Calculated properties

| crystal | space group | case | functional | remark | result | measured |
|---|---|---|---|---|---|---|
| rhombohedral CdS | R3m, #160 | P = 1.5 GPa | HSE06 | - | volumetric change -2.369 % | - |
| rhombohedral Ag3AuSe2 | R32, #155 | - | SevenNet-l3i5 (machine-learned potential) | - | volume 23.1 A^3/atom | Ag3AuSe2 (I4132): volume 20.62 Å³/atom (diffraction) |
| Rb3KSr2Pb2 | Pm | - | r2SCAN | - | volume 54.0 A^3/atom | - |
| cubic MnIn12 | Im-3, #204 | - | r2SCAN | - | net magnetization 0.30 Bohr magnetons per atom | - |
| monoclinic Lu2Si2Se7 | C2/m, #12 | - | MACE-MPA-0 (machine-learned potential) | - | lowest q = 0 optical phonon frequency ν_opt (minus sign if imaginary) -95.84 cm⁻¹ | - |
| trigonal ordered Ta0.5Nb0.5N | P-3m1, #164 | -0.75% isotropic strain within the (11-20) plane | r2SCAN | - | out-of-plane strain normal to (11-20) 0.699 % | - |
| hexagonal ZrWN2 | P-6, #174 | -2% isotropic strain within the (0001) plane | r2SCAN | - | volume 11.4 A^3/atom | - |
| tetragonal TaPt4Ni4 | I4/mmm, #139 | - | EAM (force field) | - | lowest q = 0 optical phonon frequency ν_opt (minus sign if imaginary) 67.57 cm⁻¹ | - |
| hexagonal Fe2GaC | P-6m2, #187 | -3% biaxial (10-10) strain at constant perpendicular cell length | PBEsol | - | DOS near EF (about ±0.4 eV) 0.665 states/eV per atom; maximum local spin moment 1.137 Bohr magnetons; energy difference ΔE with respect to the unstrained lattice 29.33 meV atom⁻¹; mean biaxial stress (tension positive) -16.57 GPa | - |
| ScRuZn5 | P4/mmm | +1.2% biaxial strain in the (001) plane | r2SCAN | - | DOS near EF (about ±0.2 eV) 0.573 states/eV per atom; energy difference ΔE with respect to the unstrained lattice 1.143 meV atom⁻¹; mean biaxial stress (tension positive) 0.838 GPa | - |
| monoclinic RuInO4 | P21/c, #14 | - | SOGGA | doubtful: it includes the strain energy of another functional's geometry | formation energy per atom -1.18 eV atom⁻¹ | - |
| tetragonal Li3BiSe4 | I-42m, #121 | - | r2SCAN+D3(BJ) | - | computed lowest direct band-gap energy E_dir 1.002 eV | - |